Calculated properties

tetragonal Pb2CsBr5 (No. 140); r2SCAN, corrected for spin-orbit coupling; formation energy -1.28 eV per atom
NaCl-type ytterbium(II) sulfide; optB88-vdW; formation energy -2.29 eV per atom; vs experiment: formation enthalpy -97.9 kcal/mol (298 K)
wolframite-type magnesium wolframate (No. 13); BLYP; formation energy -2.61 eV per atom; vs experiment: formation enthalpy -1516 kJ/mol (298 K)
Sb2O3 (Fd-3m); r2SCANh; formation energy -1.40 eV per atom; vs experiment: formation enthalpy -344.3 kcal/mol for Sb4O6 (senarmontite, 298 K)
hexagonal hafnium diboride; vdW-DF2; formation energy -0.80 eV per atom; vs experiment: formation enthalpy -328.5 kJ/mol, or -1.135 eV/atom (298 K, fluorine bomb calorimetry)
orthorhombic disilver sulfate; rev-vdW-DF2; formation energy -0.89 eV per atom; vs experiment: formation enthalpy -1.0562 eV/atom (II, 298 K)
SmRh2 (Fd-3m); DFT (PBEsol); formation energy -0.68 eV per atom; vs experiment: formation enthalpy -197 kJ/mol (by direct synthesis calorimetry)
gadolinium orthoaluminate perovskite (No. 62); DFT (r2SCAN); formation energy -3.59 eV per atom; vs experiment: formation enthalpy -1785 kJ/mol (perovskite, 298 K)